Ba8HfTi7O24 (I4mm) by HSE06 → volume per atom 13.1 Å3/atom
Pb2HfTiO6 (P21/c) by r²SCAN → volume per atom 13.2 Å3/atom
Si2Te (Cmcm) by r²SCAN+rVV10 → volume per atom 25.9 Å3/atom
HgIn2O2IBr2 (P-1) by r²SCAN+rVV10 → volume per atom 28.3 Å3/atom
Mn2GeN3 (Cmc21) by r²SCAN → volume per atom 11.7 Å3/atom
hafnium(IV) oxide (HfO2) (Pbca) by r²SCAN → volume per atom 13.1 Å3/atom [experimental value: volume 11.04 Å³/atom (diffraction)]
MgZrOsSn (F-43m) by r²SCAN+rVV10 → volume per atom 17.7 Å3/atom
MoSb2O6 (Aea2), NSP calculation by r²SCAN → volume per atom 14.4 Å3/atom [experimental value: MoSb2O6 (P-1): volume 14.05 Å³/atom (diffraction)]
CdGaSb3 (Pna21) by r²SCANh → volume per atom 32.8 Å3/atom
NdAu2Al2 (P4/nmm) by r²SCAN → volume per atom 20.1 Å3/atom
KCuSe4 (P213) by r²SCAN → volume per atom 31.1 Å3/atom
MgFeTi4O10 (Amm2) by r²SCAN+U → volume per atom 11.5 Å3/atom
Cd3Zn13O16 (Pmm2) by PBE0 → volume per atom 12.6 Å3/atom
gallium monosulfide (GaS) (Pnnm) by r²SCAN → volume per atom 22.6 Å3/atom [experimental value: GaS (P63/mmc): volume 21.57 Å³/atom (diffraction)]
kyanite (Al2SiO5) by PBE0 → volume per atom 9.2 Å3/atom [experimental value: volume 9.19 Å³/atom (diffraction)]
lead scandium antimonate (Pb2ScSbO6) (R3) by r²SCAN → volume per atom 17.2 Å3/atom
Ba5Pd4S (P42/mmc) by GGA-PBEsol → volume per atom 30.0 Å3/atom
Ge9Si (R3m) by r²SCAN → volume per atom 22.5 Å3/atom
NaCu5V2S8 (P-42m) by r²SCAN → volume per atom 21.1 Å3/atom
LiAgB2S4 (I-4) by r²SCAN → volume per atom 15.5 Å3/atom
Ba3CeTe7 (Imm2) by r²SCAN+rVV10 → volume per atom 37.8 Å3/atom
Pd5CdAs (P4/mmm) by r²SCAN → volume per atom 16.1 Å3/atom
Sr8Zr2Ta19Fe14Co2Ir5Ge5Sb16S8 (Imm2) by r²SCAN → volume per atom 19.5 Å3/atom
Bi6PoTe2 (P-3m1) by r²SCAN+D4 → volume per atom 34.6 Å3/atom